orthorhombic MnNbS<sub>4</sub> (Amm2) by LDA => magnetization M 0.00 μB/atom
MnAu2 (I4/mmm), +1.5% biaxial strain in the (001) plane by PBEsol => V/N 16.4 A^3/atom
rhombohedral Bi<sub>2</sub>FeAlO<sub>6</sub> (R3), biaxially strained by +0.8% in the (11-20) plane by PBE (remark: doubtful) => electron effective mass m* 7.89 m₀
alpha-PbO2-type tin dioxide by r2SCAN => calculated energy gap 2.07 eV; vs observed: SnO2 (Pbcn): band gap = 3.74 eV (film, optical transmission)
WReO<sub>6</sub>, nanosheet by PBE (remark: doubtful) => WF 5.68 eV
trigonal Y<sub>3</sub>Sc<sub>2</sub>InN<sub>6</sub> (P3m1) by PBE => ΔE<sub>f</sub> -1.41 eV per atom
VZn3 (Pm-3m) by SevenNet-l3i5 (machine-learned potential) => ΔE<sub>f</sub> -0.05 eV per atom
hexagonal tin carbide (P6<sub>3</sub>mc), uniaxially strained by -1.5% along [1-100] by WC => electron effective mass m* 0.09 m₀
orthorhombic NbW<sub>2</sub>Mo<sub>2</sub> (Fmmm), uniaxially strained by +2% along [100] by PBE => unit-cell parameter a 3.255 Å, b lattice parameter 4.495 Å, cell parameter along the c axis 22.54 Å, ρ<sub>calc</sub> 13.14 g/cm^3, average nearest-neighbor distance ⟨d<sub>NN</sub>⟩ 2.750 Å, min. W–1NN distance 2.743 Å
La3InC (Pm-3m) by PBEsol => ΔE<sub>f</sub> -0.32 eV per atom
24R-zinc sulfide by PBEsol => calculated energy gap 2.39 eV; vs observed: ZnS (phase not stated): band gap = 3.6 eV (bulk)
TiNbSi4 (I4/mmm) by PBEsol => ρ<sub>calc</sub> 4.318 g/cm^3, average nearest-neighbor distance ⟨d<sub>NN</sub>⟩ 2.561 Å, unit-cell parameter a 5.078 Å, cell parameter along the c axis 7.549 Å, ⟨d<sub>NN</sub>⟩ (Ti site, 8-fold coordination) 2.605 Å
cubic RbNbF<sub>3</sub> (Pm-3m), uniaxially strained by +2.4% along [110] by PBEsol => density of states N(E) averaged over approximately E<sub>F</sub> ± 0.2 eV 1.212 states/eV per atom
orthorhombic SbNbO<sub>4</sub> (Cmmm), 12 GPa by PET-OMat-S (machine-learned potential) => softest optical mode frequency at q = 0 (negative if unstable) -136.1 cm^-1
Au7Ag (Pmmm), +0.75% uniaxial strain along [001] by PBE => total density of states (TDOS) at E<sub>F</sub> 0.286 states/eV per atom
cubic CaMgGe (F-43m) by PBEsol => ΔE<sub>f</sub> -0.50 eV per atom
Hf3Ni4 (R-3) by LDA => density of states N(E) averaged over approximately E<sub>F</sub> ± 0.4 eV 0.683 states/eV per atom
YLuO3 (P3m1) by PBE => softest optical mode frequency at q = 0 (negative if unstable) 117.1 cm^-1
SrLi3AuSb2 (R3m) by LDA => V/N 20.9 A^3/atom
orthorhombic WMo (Cmmm), +2% biaxial (100) strain at constant perpendicular cell length by r2SCAN => total density of states (TDOS) at E<sub>F</sub> 0.467 states/eV per atom, mean magnitude of the group velocity on the Fermi surface 8.117 10⁵ m/s
orthorhombic WTiSi<sub>2</sub> (Pmm2), biaxially strained by +2% in the (001) plane by r2SCAN (remark: doubtful) => elastic strain energy 10.96 meV atom⁻¹
wurtzite CdS (P63mc), +2% uniaxial strain along [11-20] by MACE-MPA-0+D3(BJ) (machine-learned potential) => V/N 25.4 A^3/atom; vs observed: unstrained CdS (P63mc): volume = 25.12 Å³/atom (diffraction)
cubic Co<sub>2</sub>FeMg (Fm-3m) by EAM (force field) => C<sub>11</sub> 126.8 GPa, C<sub>12</sub> 129.1 GPa, C<sub>44</sub> 23.98 GPa
AgGa (Pm-3m) by r2SCAN => ρ<sub>calc</sub> 8.499 g/cm^3, average nearest-neighbor distance ⟨d<sub>NN</sub>⟩ 2.825 Å, unit-cell parameter a 3.262 Å, ⟨d<sub>NN</sub>⟩ (Ag site, 8-fold coordination) 2.825 Å; vs observed: a = 3.171 Å (diffraction)
cubic MoSTe (F-43m) by PET-OMat-S (machine-learned potential) => longitudinal sound speed in the polycrystalline material 3.791 km s⁻¹, isotropic aggregate V<sub>S</sub> 1.766 km s⁻¹, Debye temperature (elastic) 209.2 K
tetragonal Sr<sub>2</sub>AuCrO<sub>4</sub> (P4/mmm) by PBEsol (remark: not the ground state) => ΔE<sub>f</sub> -1.81 eV per atom
hexagonal K<sub>3</sub>In<sub>3</sub>Bi<sub>2</sub> (P-6m2) by PET-OMat-S (machine-learned potential) => ΔE<sub>f</sub> -0.12 eV per atom
WMo2ReS8, sheet, +1.2% biaxial strain in its plane by GFN1-xTB (tight binding) => density of states N(E) averaged over approximately E<sub>F</sub> ± 0.2 eV 0.287 states/eV per atom, elastic strain energy 2.785 meV atom⁻¹, mean in-plane 2D stress (positive = tensile) 1.239 N/m
Pb3Ti2SnO9 (P4mm), -2.4% biaxial strain in the (001) plane, other dimensions held by r2SCAN => calculated energy gap 1.96 eV
orthorhombic Sr<sub>4</sub>VNbO<sub>8</sub> (Cmmm) by r2SCAN => magnetization M 0.00 μB/atom
In2GaSbAs2 (P3m1), +1.6% uniaxial strain along [0001], other dimensions held by PBE => density of states N(E) averaged over approximately E<sub>F</sub> ± 0.2 eV 0.077 states/eV per atom
CrTi3ZrN5 (I4mm), -0.8% biaxial strain in the (001) plane by HSE06 => highest spin magnetic moment among all atomic sites 2.360 μ_B